DFT results

[GW (G0W0@r²SCAN)] orthorhombic Sr3AsSb in Pmmn, No. 59, cell parameters taken from Sr3AsBi: theoretical band gap = 1.67 eV
[r²SCAN+D3(BJ)] trigonal TeS2 in P-3m1, No. 164, (0001) plane strained biaxially by -3%: theoretical band gap = 0.73 eV
[HSE06+D3(BJ)] orthorhombic InS: theoretical band gap = 1.90 eV [lab value: band gap 1.9 eV (single crystal, 300 K, optical measurements)]
[HSE] SrGaInS4 in P4/nbm: theoretical band gap = 3.38 eV